Within PBE, Fe2KP2 (I4/mmm, #139) (remark: doubtful) is found to have an average DOS within approximately ±0.2 eV of the Fermi level of 0.724 states/eV per atom.
NbVS4 (P-6m2, #187) was studied in PBEsol, where its average DOS within approximately ±0.2 eV of the Fermi level equals 0.654 states/eV per atom, its DOS spin polarization near E_F equals -16.85 % and its maximum site-projected spin moment equals 0.785 Bohr magnetons.
alpha-titanium was studied in PBEsol, where its average DOS within approximately ±0.2 eV of the Fermi level equals 1.065 states/eV per atom and its mean Fermi velocity ⟨v_F⟩ equals 2.760 10⁵ m/s.
cubic SRO (Pm-3m, #221) was studied in PW91 (remark: not the ground state), where its average DOS within approximately ±0.2 eV of the Fermi level equals 0.448 states/eV per atom, its DOS spin polarization near E_F equals -3.27 % and its maximum site-projected spin moment equals 1.266 Bohr magnetons. As measured, SrRuO3 (Pnma) has an ordered moment of 1.4 μB (for Ru, neutron powder diffraction).
epsilon-SnCu3 (Pmmn, #59) (+1.5% biaxial strain in the (001) plane) was studied in LDA, where its average DOS within approximately ±0.2 eV of the Fermi level equals 0.252 states/eV per atom, its energy relative to the unstrained structure equals 2.800 meV atom⁻¹ and its mean in-plane stress σ_∥ (positive = tensile) equals 2.238 GPa.
Within r2SCAN, ordered PdSi0.5Ge0.5 (P21, #4) (-1% uniaxial strain along [010]) (remark: doubtful: it relaxed to a cell whose proportions differ from the given one's by over 8%) is found to have an average DOS within approximately ±0.2 eV of the Fermi level of 0.261 states/eV per atom, an energy relative to the unstrained structure of 0.846 meV atom⁻¹ and a stress along the uniaxial loading direction (positive for tension) of -1.735 GPa.
Ru3WTi2 (Cmmm, #65) (-0.5% uniaxial strain along [100]) was studied in PBE, where its average DOS within approximately ±0.2 eV of the Fermi level equals 1.015 states/eV per atom, its energy relative to the unstrained structure equals 0.323 meV atom⁻¹ and its stress along the uniaxial loading direction (positive for tension) equals -1.079 GPa.
An atomically thin sheet of PbSTe (on the lattice of SnSTe) was studied in RPBE, where its average DOS within approximately ±0.2 eV of the Fermi level equals 1.149 states/eV per atom.